Q: What does r²SCAN give for CuScO2 (copper scandium oxide) in C2/m?
A: The mean atomic volume is 12.8 Å3/atom.
Experiment gives CuScO2 (P63/mmc) a volume of 12.79 Å³/atom (250 K, diffraction).

Task: estimate the AM05 result for LuWO4 in P2/c (at 10 GPa).
Answer: electronic density of states near the Fermi level (within about 0.4 eV) 0.450 states/eV per atom

Task: estimate the GGA-PBEsol result for Ge4Si3C in Pm ((100) plane strained biaxially by -1.2%).
Answer: electronic density of states near the Fermi level (within about 0.2 eV) 0.163 states/eV per atom, E_strained − E_unstrained 3.111 meV/atom and half-trace of the in-plane stress tensor (compression negative) -2.270 GPa

Q: What does r²SCAN give for Ti4C2AsSe in P-6m2?
A: The heat of formation is -1.15 eV atom⁻¹.

Task: estimate the HISS result for V2TaSiC4 in P3m1 ((10-10) plane strained biaxially by -2%).
Answer: mean atomic volume 11.2 Å3/atom

Q: What does HSE give for Ac2SrS2H4 in I4/mmm?
A: The a is 4.187 angstrom, the c-axis lattice parameter is 19.50 angstrom, the D_calc is 5.925 g/cm^3 and the ⟨dNN⟩ is 2.660 angstrom.

Q: What does GGA-PBEsol give for Cu4AlGaS6 in Cm (-1.2% biaxial strain in the (001) plane)?
A: The calculated bandgap is 0.00 eV.

Task: estimate the r2SCAN+rVV10 result for the Ta-Ti-Ru compound TaTi2Ru in P4/mmm.
Answer: heat of formation -0.40 eV atom⁻¹

Q: What does LDA give for Ru7Pt in Fmm2?
A: The electronic density of states near the Fermi level (within about 0.2 eV) is 0.828 states/eV per atom.

Q: What does optB88-vdW give for the Ta-V-Cr-Ru compound TaVCrRu in P4mm?
A: The mean atomic volume is 14.1 Å3/atom.

Q: What does optPBE-vdW give for WSSe in C2/m?
A: The heat of formation is -0.47 eV atom⁻¹.

Q: What does MS0 give for the Zr-W-Mo compound ZrWMo2 in Fm-3m?
A: The electronic density of states near the Fermi level (within about 0.2 eV) is 0.732 states/eV per atom and the mean magnitude of the group velocity on the Fermi surface is 6.653 10⁵ m/s.

Task: estimate the LDA result for the Ag-Al compound Ag8Al in I4/mmm ((110) plane strained biaxially by +3%).
Answer: electronic density of states near the Fermi level (within about 0.2 eV) 0.285 states/eV per atom

Task: estimate the GW (G0W0@r2SCAN) result for Pt2Ti2GeSi in R3m.
Answer: calculated bandgap 1.35 eV

Task: estimate the PET-OMAD-S (machine-learned potential) result for GaB3N4 in Cm.
Answer: B0 299 GPa

Q: What does AM05 give for Mg2AgGaTe4 in I-42m?
A: The mean atomic volume is 32.2 Å3/atom.